Simulation summary

compound, symmetry, system, experimental value, method, remark, result
lanthanum gold antimonide (LaAuSb₂), #129, -, -, DFT (r2SCAN), doubtful: it includes the strain energy of another functional's geometry, formation enthalpy -0.9 eV per atom
CaZrPd₄Bi₂ intermetallic, #166, under 4 GPa, -, vdW-DF-cx, -, computed bandgap 0.0 eV
SnSi₃O₈, #12, under 9 GPa, -, MS2, -, computed minimum vertical band gap 4.302 eV
iridium oxide (IrO₂), #136, -1% [110] uniaxial strain, -, PET-OMat-S (machine-learned potential), -, frequency of the lowest Γ-point optical mode (negative values denote imaginary frequencies) 166.8 cm⁻¹
sodium cobalt zinc oxide (Na₂Co₄Zn₂O₇), #102, -, -, PBE+U, -, highest spin moment of any atom 2.620 μ_B
GeP, -, "sheet, -0.5% biaxial strain in its plane", -, PBE0@PBE, -, ionization energy 6.4 eV
HgSnGeO, #160, -, -, SevenNet-l3i5 (machine-learned potential), -, modulus of rigidity (Hill average) 11.28 GPa; isotropic Young's modulus in the Voigt–Reuss–Hill (VRH) scheme 31.11 GPa; C11 55.05 GPa; C12 32.46 GPa; C13 37.18 GPa; C33 67.99 GPa
CdSnO3, R32, -, CdSnO3 (phase not stated): bulk modulus 185 GPa, DFT (r2SCAN), -, compression modulus 161 GPa
tungsten oxide (WO₃), #63, -, WO3 (P21/c): band gap 2.8 eV (n-type), LDA+U, -, computed bandgap 0.5 eV
lead magnesium molybdenum oxide (Pb₂MgMoO₆), #87, under biaxial strain of -2% in the (001) plane, -, DFT (LDA), -, E_strained − E_unstrained 6.658 meV atom⁻¹; mean in-plane normal stress in the tension-positive convention -4.488 GPa
Hf₂Ge₂SeS, #99, -, -, PET-OMAD-S (machine-learned potential), -, formation enthalpy -1.1 eV per atom
Th2BiN2, I4/mmm, -, volume 22.62 Å³/atom (diffraction), DFT (PBEsol), -, atomic volume 23 A^3/atom
GeZrTi2O8, I-4m2, -, -, DFT (PBE), -, atomic volume 12 A^3/atom
ScGaN₂O₈, #81, -, -, MACE-MPA-0 (machine-learned potential), -, atomic volume 13 A^3/atom
Nb₆AsP₅, #8, -1% [001] uniaxial strain, -, DFT (PBE), -, E_strained − E_unstrained 1.079 meV atom⁻¹; σ_uniaxial (tensile > 0) -2.162 GPa
InGaS2, P63mc, on the lattice of InGaSe2, -, PBE0@PBE, -, computed bandgap 1.9 eV
SbOBr, -, 2D slab, -, DFT (PBEsol), -, ionization energy 6.6 eV
zirconium titanium nitride (ZrTiN₂), #123, -, -, PET-OMAD-S (machine-learned potential), -, total energy with respect to the P2/m structure 24.55 meV atom⁻¹
CdZn₃Se₃Te, #25, -, -, DFT (PBE), -, first-shell Se bond distance (max.) 2.673 Å
V3S4Se2, P-3m1, -, -, PBE+D3(BJ), -, magnetic moment 0.1 Bohr magnetons per atom
TiTaSi2, R-3m, +1% biaxial strain in the (0001) plane, -, DFT (PBE), -, (0001) out-of-plane strain -1.521 %
Ru₂GeSi, #4, "+1.5% strain along [010], no Poisson relaxation", -, PET-OMat-S (machine-learned potential), without LO-TO splitting, highest optical phonon frequency at Γ 403 cm⁻¹
PtCo₃SiGe₃, #6, -, -, SevenNet-l3i5 (machine-learned potential), -, formation enthalpy -0.3 eV per atom
GaGe, I-4m2, -, -, PBEsol+SOC, -, density of states N(E) averaged over approximately EF ± 0.2 eV 0.444 states/eV per atom
cadmium bromide (CdBr₂), -, 2D slab, -, DFT (PBEsol), -, ionization energy 7.1 eV
NiAg₂Hg intermetallic, #12, under biaxial strain of +1.6% in the (100) plane, -, DFT (PBE), -, length of lattice vector a 9.780 Å; b-axis lattice constant 3.032 Å; unit-cell parameter c 4.817 Å; ρ 11.47 g cm⁻³; average nearest-neighbor distance ⟨dNN⟩ 2.756 Å; shortest Hg nearest-neighbour distance 2.846 Å
GeSi₂O₆, #15, -, -, DFT (PBE), -, atomic volume 11 A^3/atom
In₂O₂ClBr, #25, [100]–[001] shear strain: +0.75%, -, PBE+D3(BJ), without LO-TO splitting, highest optical phonon frequency at Γ 604 cm⁻¹
wurtzite BN, -, "ε_biax = +3% in the (0001) plane, all other strains zero", unstrained BN (phase not stated): band gap 6.0 eV (indirect), GW (G0W0@PBE), -, computed bandgap 6.9 eV
barium manganese cobalt oxide (Ba₂MnCoO₆), #123, -, -, SevenNet-0 (machine-learned potential), -, C44 72.50 GPa; ν_VRH 0.301; longitudinal wave speed cL in a polycrystal 5.430 km/s; isotropic aggregate VS 2.897 km/s; Debye temperature from elastic constants 411.5 K
CoNi2Fe2, I4/mmm, on the lattice of CoNi2Al2, -, DFT (PBE), -, average nearest-neighbor distance ⟨dNN⟩ 2.446 Å; mean distance d_avg of the 8 nearest atoms from the Fe site 2.460 Å
ReMo3Se8, Imm2, -, -, PBE+D3(BJ), -, density of states N(E) averaged over approximately EF ± 0.4 eV 0.229 states/eV per atom